rhombohedral Os$_{5}$Si$_{4}$ (R$\bar{3}$m, No. 166) / r2SCAN / volume: 13.6 Å³ per atom
monoclinic AlCa$_{2}$SbO$_{6}$ (P2$_{1}$/c, No. 14) / r2SCAN / volume: 11.0 Å³ per atom
trigonal CdMgCaAs$_{2}$ (P3m1, No. 156) / r2SCAN / volume: 23.7 Å³ per atom
tetragonal ordered AcTe$_{0.5}$Se$_{0.5}$ (P4/mmm, No. 123) / r2SCAN+rVV10 / volume: 30.9 Å³ per atom
hexagonal LaBaF$_{5}$ (P6$_{3}$/mmc, No. 194) / r2SCAN+U / volume: 16.1 Å³ per atom
monoclinic In$_{3}$ScTl$_{4}$S$_{8}$ (Cc, No. 9) / r2SCAN+rVV10 / volume: 27.5 Å³ per atom
orthorhombic Ru$_{2}$CdPbO$_{7}$ (Imma, No. 74) / r2SCAN / volume: 12.1 Å³ per atom
orthorhombic GaCu$_{2}$Pd$_{5}$ (Pbam, No. 55) / r2SCAN / volume: 13.9 Å³ per atom
rhombohedral InTe (R3m, No. 160) / r2SCAN+rVV10 / volume: 35.8 Å³ per atom [measured: InTe (Fm-3m): volume 29.22 Å³/atom (diffraction)]
hexagonal Au$_{2}$Pt$_{3}$Mg$_{3}$B (P$\bar{6}$2m, No. 189) / revTPSS / volume: 15.1 Å³ per atom
tetragonal Ga$_{3}$Ir$_{4}$Ta (I4/mmm, No. 139) / PBEsol / volume: 14.3 Å³ per atom
trigonal BiAs$_{3}$O$_{6}$ (P$\bar{3}$, No. 147) / r2SCAN+rVV10 / volume: 17.1 Å³ per atom
scheelite SrWO4 (I41/a) / r2SCAN / volume: 14.7 Å³ per atom
tetragonal Ni$_{10}$CsGe$_{6}$ (P4/mmm, No. 123) / r2SCAN / volume: 18.1 Å³ per atom
monoclinic Zr$_{8}$N$_{7}$ (C2/m, No. 12) / r2SCAN / volume: 12.9 Å³ per atom
Sc7PtSb3Te3 (R3) / r2SCAN / volume: 25.0 Å³ per atom